Fe3 Pt2 in I4/mmm | PET-OMat-S (machine-learned potential) | volume 13.7 Å^3/atom
Ag2Cu7 in P-31m | EAM (force field) | volume 13.4 Å^3/atom
H4 Li1 Na3 Se4 in P2 | GGA-PBEsol | volume 22.5 Å^3/atom
Be1 Te2 Zn1 in I-42d | HSE | volume 25.4 Å^3/atom
monoclinic tantalum ditelluride in C2/m | r2SCAN+D3(BJ) | volume 26.5 Å^3/atom [measured: volume 26.32 Å³/atom (diffraction)]
Mo2C (dimolybdenum carbide) in Pnnm | GGA-PBEsol | volume 12.2 Å^3/atom
4H-silicon carbide in P63mc | r²SCAN | volume 10.3 Å^3/atom [measured: SiC (27-layer polytype, R3m): volume 10.34 Å³/atom (diffraction)]
Br1 Cd1 Cl1 F1 K1 in Pm | r²SCAN | volume 27.2 Å^3/atom
Bi1 Cu1 Mn1 Se3 in P21/m | HSE (remark: not the ground state) | volume 22.9 Å^3/atom
Al2 C1 in P63/mmc | PET-OMAD-S (machine-learned potential) | volume 13.1 Å^3/atom
Y6SiSe3S2 in C2/m | PET-MAD-S 1.6 (machine-learned potential) | volume 23.3 Å^3/atom
Cr1 F6 La1 in Fm-3m | MACE-MPA-0 (machine-learned potential) | volume 19.7 Å^3/atom